Au2Mg3 (R-3m), on the lattice of Au2Ag3
functional: r²SCAN
remark: without LO-TO splitting
maximum zone-center phonon frequency (no LO-TO splitting): 257 cm^-1

AlB2-type TiB₂ (P6/mmm, #191), -1.2% equibiaxial strain in (101̄0)
functional: r²SCAN
atomic volume: 8.3 Å³/atom
experiment: unstrained TiB2 (P6/mmm): volume = 8.55 Å³/atom (diffraction)

Al₅InAs₃Sb₃ (P3m1, #156), (112̄0) plane strained biaxially by -1.5%, remaining dimensions unchanged
functional: r²SCAN
E(ε) − E(0): 5.855 meV per atom
average in-plane stress (σxx + σyy)/2 (tensile > 0): -2.385 GPa

Pt₂Se₃Te (P3m1, #156)
functional: optB88-vdW
D(E) averaged from about 0.2 eV below to about 0.2 eV above EF: 0.293 states/eV per atom